DFT results

crystal & symmetry & functional & result & expt. \\
\hline
antifluorite Mg2Ge & Fm-3m & HSE06 & computed least direct gap 1.75 eV & smallest direct gap = 1.64 eV \\
CsGaSe2-mC64 & C2/c & HSE06 & computed least direct gap 2.88 eV; computed band gap with spin-orbit coupling 2.81 eV & - \\
double perovskite Sr$_2$CaWO$_6$ & P2$_1$/c & r2SCAN & computed least direct gap 3.63 eV & band gap = 3.51 eV (double perovskite, powder, optical gap quoted from earlier work) \\
yttrium oxide bromide & P4/nmm & PBE0 & computed least direct gap 6.67 eV; density 4.57 g/cm³; energy above competing phases -77 meV/atom & - \\